Compound & Space group & System & lab value & Functional & Remark & Highest optical phonon frequency at Γ [cm-1] \\
\hline
trigonal BaLaP$_{2}$O$_{8}$ & P-3m1 & - & - & MACE-MPA-0 (machine-learned potential) & without LO-TO splitting & 935 \\
tetragonal TiCoPtAl & I-4m2 & - & - & EAM (force field) & doubtful: it relaxed to a cell whose proportions differ from the given one's by over 8%; without LO-TO splitting & 318 \\
trigonal In$_{4}$B$_{2}$P$_{3}$As$_{3}$ & P3m1 & - & - & PET-OMAD-S (machine-learned potential) & without LO-TO splitting & 696 \\
LuAg5 & C2/m & - & - & SevenNet-0 (machine-learned potential) & without LO-TO splitting & 137 \\
rhombohedral Zn$_{2}$GeO$_{4}$ & R-3 & -3% strain applied along the [0001] axis & unstrained Zn2GeO4 (R-3): highest zone-centre phonon = 802 cm⁻¹ (micro-Raman) & rigid-ion Morse (force field) & without LO-TO splitting & 894 \\
Y2PbC & P63/mmc & - & - & PBEsol & without LO-TO splitting & 488 \\
monoclinic C$_{10}$H$_{6}$B$_{2}$F$_{4}$N$_{4}$ & C2/m & under 4 GPa pressure & - & rVV10 & without LO-TO splitting & 3425 \\
monoclinic MoCo$_{2}$NiSi$_{5}$ & Cm & - & - & MACE-MPA-0 (machine-learned potential) & without LO-TO splitting & 347 \\
trigonal Ba$_{2}$CaTe$_{3}$ & P-3m1 & - & - & PBEsol & without LO-TO splitting & 186 \\
hcp Ni & P6$_{3}$/mmc & under biaxial strain of -2% in the (10-10) plane & - & LDA & without LO-TO splitting & 346 \\
KScTe2 & P63/mmc & - & - & SevenNet-0 (machine-learned potential) & without LO-TO splitting & 193 \\
orthorhombic Sr$_{4}$Al$_{5}$Cd & Amm2 & - & - & SevenNet-0 (machine-learned potential) & doubtful: it relaxed to a cell whose proportions differ from the given one's by over 8%; without LO-TO splitting & 302 \\